First-principles data

wurtzite AlN
functional: HSE06@PBE
calculated widest gap near the Fermi level: 5.549 eV
calculated gap between filled and empty levels: 5.549 eV
measured: band gap = 6.2 eV (2H, 300 K)

Mg2TiGeO6 in #146, Ti_Ge^{×}, supercell size: 40 atoms
functional: r2SCAN
calculated widest gap near the Fermi level: 3.882 eV
calculated gap between filled and empty levels: 3.882 eV

K3TaO8 in #121, Sr_K (4-fold site), site fraction 1/6
functional: PBEsol
calculated widest gap near the Fermi level: 1.732 eV
calculated gap between filled and empty levels: 0.000 eV

ordered AlTe0.25Se0.25S0.5 in #156, Ge_Al (site 1 of 4), site fraction 1/16
functional: HSE06
remark: doubtful
calculated widest gap near the Fermi level: 0.320 eV
net spin moment of the cell: 0.500 μB
largest spin moment on one atom: 0.011 μB

LaYGeO5 in #7, H_i^{×}, supercell size: 32 atoms
functional: HSE03
calculated widest gap near the Fermi level: 2.971 eV
calculated gap between filled and empty levels: 1.501 eV
net spin moment of the cell: 1 μB
largest spin moment on one atom: 0.201 μB

ordered In0.2Al0.8Sb in #8
functional: HSE06
calculated widest gap near the Fermi level: 1.504 eV
calculated gap between filled and empty levels: 1.504 eV

Ge3Si3N8 in P-6
functional: r2SCAN
calculated widest gap near the Fermi level: 3.571 eV
calculated gap between filled and empty levels: 3.571 eV

ordered Ga0.75Al0.25Sb in #6
functional: r²SCAN0
calculated widest gap near the Fermi level: 1.421 eV
calculated gap between filled and empty levels: 1.421 eV

ordered Cd0.5Zn0.5Te in #156, Cu_Cd (site 3 of 3), site fraction 1/9
functional: LDA
calculated widest gap near the Fermi level: 0.471 eV
calculated gap between filled and empty levels: 0.000 eV

SnO2 in P3121
functional: HSE06
calculated widest gap near the Fermi level: 3.446 eV
calculated gap between filled and empty levels: 3.446 eV
measured: SnO2 (P42/mnm): band gap = 3.7 eV (n-type)

Ga3P2As in #156
functional: revPBE
calculated widest gap near the Fermi level: 1.371 eV
calculated gap between filled and empty levels: 1.371 eV

ordered In0.8Al0.2As in #8, Vac_As^{×} (site 3 of 5), supercell size: 30 atoms
functional: HSE06
calculated widest gap near the Fermi level: 0.282 eV
calculated gap between filled and empty levels: 0.000 eV
net spin moment of the cell: 1 μB
largest spin moment on one atom: 0.066 μB

ordered AlAs0.5P0.5 in #156, Vac_Al^{×} (next to 1 As and 3 P), supercell size: 32 atoms
functional: HSE06
calculated widest gap near the Fermi level: 1.782 eV
calculated gap between filled and empty levels: 0.000 eV

ordered ZnS0.875Se0.125 in #156
functional: PBEsol+U
calculated widest gap near the Fermi level: 1.423 eV
calculated gap between filled and empty levels: 1.423 eV

VCoNiSi3 in R3m
functional: PBEsol
calculated widest gap near the Fermi level: 0.388 eV
calculated gap between filled and empty levels: 0.388 eV

ordered Mg0.25Zn0.75S in #6, Cl_S (site 1 of 4), site fraction 1/16
functional: LDA
calculated widest gap near the Fermi level: 2.325 eV
calculated gap between filled and empty levels: 0.000 eV
measured: Mg0.25Zn0.75S (alloy, P63mc): band gap = 3.95 eV (film, 300 K, optical transmission)

wurtzite CdS in P63mc, neutral Cd interstitial, 36-atom cell
functional: r2SCAN
calculated widest gap near the Fermi level: 1.003 eV
calculated gap between filled and empty levels: 0.648 eV
measured: undoped CdS (greenockite, P63mc): band gap = 2.4 eV

CaFCl in #59, Se_Cl, 25% Se-doped, under +1.2% (100) epitaxial strain
functional: PBEsol
calculated widest gap near the Fermi level: 3.751 eV
calculated gap between filled and empty levels: 0.000 eV

ZnO in #44, N_O, 25% N-doped, under -4.5% (110) epitaxial strain
functional: HSE06
calculated widest gap near the Fermi level: 0.629 eV
calculated gap between filled and empty levels: 0.084 eV
largest spin moment on one atom: 0.451 μB
measured: undoped ZnO (P63mc): band gap = 3.4 eV

B5P3As2 in #44
functional: r²SCAN+rVV10
calculated widest gap near the Fermi level: 1.233 eV
calculated gap between filled and empty levels: 1.233 eV

HfSnO4 in #65
functional: SCAN
calculated widest gap near the Fermi level: 2.932 eV
calculated gap between filled and empty levels: 2.932 eV

ordered LiCl0.5Br0.5 in #123, Pb_Li (next to 2 Br and 4 Cl), site fraction 1/16
functional: HSE06@PBE
calculated widest gap near the Fermi level: 3.466 eV
calculated gap between filled and empty levels: 1.453 eV
net spin moment of the cell: 1 μB
largest spin moment on one atom: 0.207 μB

LiInTe2 in #156
functional: PBE0
calculated widest gap near the Fermi level: 1.481 eV
calculated gap between filled and empty levels: 1.481 eV
measured: LiInTe2 (tetragonal, I-42d): band gap = 1.5 eV (direct)

15R-SiC in #160, N_C (site 2 of 5), site fraction 1/20
functional: PBE
calculated widest gap near the Fermi level: 1.631 eV
calculated gap between filled and empty levels: 0.000 eV
measured: undoped SiC (15R, R3m): band gap = 2.9 eV (indirect)